As2Te3 (space group C2/m, No. 12) / r2SCAN+D4 / volume 29.4 Å³ per atom; vs experiment: volume 28.47 Å³/atom (diffraction)
AlNbO4 (space group P-4m2, No. 115) / LAK / volume 10.1 Å³ per atom
LiF / rSCAN / volume 8.1 Å³ per atom; vs experiment: volume 8.17 Å³/atom (diffraction)
marcasite-type RuAs2 (space group Pnnm) / PET-MAD-S 1.6+D3(BJ) (machine-learned potential) / volume 16.6 Å³ per atom; vs experiment: volume 16.61 Å³/atom (diffraction)
ThRu2Ga2 (space group I4/mmm, No. 139) / AM05 / volume 17.8 Å³ per atom
SrLaGaO4 (space group I4mm, No. 107), biaxial ε_∥ = +1.5%, (110) plane / PET-OMat-S+D3(BJ) (machine-learned potential) / volume 13.6 Å³ per atom
ordered Si0.5Ge0.25Sn0.25 (space group Cm, No. 8), uniaxial [100] strain of -3.6% / LDA / volume 23.0 Å³ per atom
MgCdSTe (space group R3m, No. 160), biaxial ε_∥ = -0.5%, (11-20) plane / PBE / volume 29.3 Å³ per atom
Hg6SSe5 (space group P3m1, No. 156) / Stillinger-Weber (force field) / volume 27.6 Å³ per atom
Ag (space group C2/m, No. 12), biaxial ε_∥ = +2.4%, (001) plane / CHGNet 0.3.0 (machine-learned potential) / volume 18.1 Å³ per atom; vs experiment: unstrained Ag (Fm-3m): volume 17.05 Å³/atom (293 K, diffraction)
rock-salt BaS / AM05 / volume 32.4 Å³ per atom; vs experiment: volume 32.58 Å³/atom (diffraction)
Cu2FBr (space group Pmmn) / PBE / volume 15.7 Å³ per atom
Zn2SnSiO6 (space group R3) / r2SCAN / volume 10.1 Å³ per atom
IrPdSi2 (space group Pmn21) / MACE-MPA-0 (machine-learned potential) / volume 14.7 Å³ per atom
InGaAsSb (space group Pmm2) / PET-MAD-S 1.6 (machine-learned potential) / volume 28.6 Å³ per atom
fcc Ti / LDA / volume 16.1 Å³ per atom; vs experiment: Ti (P63/mmc): volume 17.66 Å³/atom (diffraction)
InGa2P3 (space group Imm2, No. 44), biaxial ε_∥ = -2%, (001) plane / PBEsol / volume 21.2 Å³ per atom
TiMoSeTe3 (space group P3m1), -4.5% uniaxial strain along [11-20] / rev-vdW-DF2 / volume 24.6 Å³ per atom
HfSi4CGe4 (space group R3m, No. 160) / rev-vdW-DF2 / volume 19.5 Å³ per atom
ZrPtS4 (space group C2/m, No. 12), biaxial ε_∥ = +0.75%, (100) plane / PBE+D3(BJ) / volume 20.3 Å³ per atom
Mn (space group Fm-3m, No. 225), under an applied pressure of 2 GPa / MEAM (force field) / volume 12.3 Å³ per atom; vs experiment: Mn (I-43m) at ambient pressure: volume 12.20 Å³/atom (diffraction)
Sr2AlTaO6 (space group P4/mmm, No. 123), uniaxial [100] strain of -1% / PET-MAD-S 1.6 (machine-learned potential) / volume 11.9 Å³ per atom
InTe2 (space group P-3m1, No. 164), biaxial ε_∥ = -2%, (001) plane / PW91 / volume 30.9 Å³ per atom
SrIn2 (space group P63/mmc, No. 194), uniaxial [1-100] strain of -1% / PET-OMAD-S (machine-learned potential) / volume 28.6 Å³ per atom
FeCoMn2 (space group Fm-3m, No. 225) / r2SCAN (remark: doubtful) / volume 11.8 Å³ per atom
Hf2SnPtS8 (space group P2/m, No. 10), uniaxial [100] strain of -0.8% / PET-OMAD-S+D3(BJ) (machine-learned potential) / volume 19.6 Å³ per atom
RbVMnO6 (space group Imma, No. 74) / SevenNet-0 (machine-learned potential) / volume 14.1 Å³ per atom
AgI (space group Fm-3m, No. 225) / PBEsol / volume 27.0 Å³ per atom; vs experiment: AgI (P6mm): volume 34.45 Å³/atom (diffraction)
BaCaCd2O4 (space group P4/mmm, No. 123) / PBEsol / volume 15.9 Å³ per atom
BiNbC2 (space group P63mc) / rev-vdW-DF2 / volume 19.4 Å³ per atom
ordered InP0.5Sb0.5 (space group P4/mmm, No. 123) / PBEsol / volume 24.2 Å³ per atom
Au4O3S3 (space group C2, No. 5), biaxial ε_∥ = +3%, (001) plane / PET-OMAD-S (machine-learned potential) / volume 17.3 Å³ per atom